MoMnB₈ (P2/m) / DFT (PBEsol) / volume: 8 Å³/atom
β-quartz silica, (0001) biaxial strain, ε = +2.4% / Tersoff (force field) / volume: 15 Å³/atom; vs observed: unstrained SiO2 (P6222): volume = 13.23 Å³/atom (diffraction)
bismuth antimonate (P4̄m2), external pressure of 5 GPa / PET-MAD-S 1.6 (machine-learned potential) / volume: 12 Å³/atom; vs observed: BiSbO4 (C2/c) at ambient pressure: volume = 12.86 Å³/atom (293 K, diffraction)
Ge₃Si₃N₈ (Pm) / DFT (PBE) / volume: 12 Å³/atom
Ga₂AlAs₃ (I4̄m2) / MACE-MPA-0 (machine-learned potential) / volume: 24 Å³/atom
HfZrN₂ (C2/m), +1.5% uniaxial deformation along [001] / PET-MAD-S 1.6 (machine-learned potential) / volume: 12 Å³/atom
Pb₄C₃Ge (Amm2) / rev-vdW-DF2 / volume: 23 Å³/atom
Ta₂NbWO₈ (Imm2), (001) biaxial strain, ε = +0.8% / PET-MAD-S 1.6 (machine-learned potential) / volume: 12 Å³/atom
Na₂TaNbO₆ (P4/mmm) / DFT (PBEsol) / volume: 12 Å³/atom
h-tungsten trioxide (P6/mmm) / PET-OMAD-S (machine-learned potential) / volume: 15 Å³/atom; vs observed: volume = 14.99 Å³/atom (diffraction)
RbCaInP₂ (P4̄m2) / PBEsol+D3(BJ) / volume: 32 Å³/atom
TaW (Cmmm) / EAM (force field) / volume: 17 Å³/atom